Simulation summary

crystal, symmetry, case, theory, result, experiment
AgZn2AlO4, I-42m, -, DFT (r2SCAN), volumetric mass density 5.648 g/cm3; average nearest-neighbor distance ⟨dNN⟩ 1.891 angstrom; a-axis lattice constant 4.817 angstrom; cell length c 8.353 angstrom; average distance between O and its 4 nearest neighbours 2.015 angstrom, -
Hg5SSeTe3, "R3m, no. 160", uniaxial strain ∥ [0001]: +1%, DFT-PBEsol, theoretical band gap 0.00 eV, -
AgCo2Si2, "P4/mbm, no. 127", -, MACE-MPA-0 (machine-learned potential), incompressibility 193 GPa, -
AgNaSe6Sr2Y2, "Amm2, no. 38", -, r2SCAN+SOC, theoretical band gap 1.85 eV, -
half-Heusler NbIrGe, F-43m, +3% uniaxial strain along [111], TM, cell volume per atom 17.9 Å³/atom, unstrained NbIrGe (Pnma): volume = 15.52 Å³/atom (diffraction)
magnesium acetylide (MgC2), "P4_2/mnm, no. 136", -, HSE06+BSE, real part of the complex refractive index at 589 nm with excitonic effects 2.129, -
AlAuCuZr, "F-43m, no. 216", -, MACE-MPA-0 (machine-learned potential), polycrystalline longitudinal sound velocity 4.351 km/s; transverse wave speed cT in a polycrystalline solid 1.920 km/s; elastic Debye temperature θD 251.7 K, -
H2KPdRb, "Cmcm, no. 63", -, DFT-PBEsol, ΔHf -0.23 eV atom⁻¹, -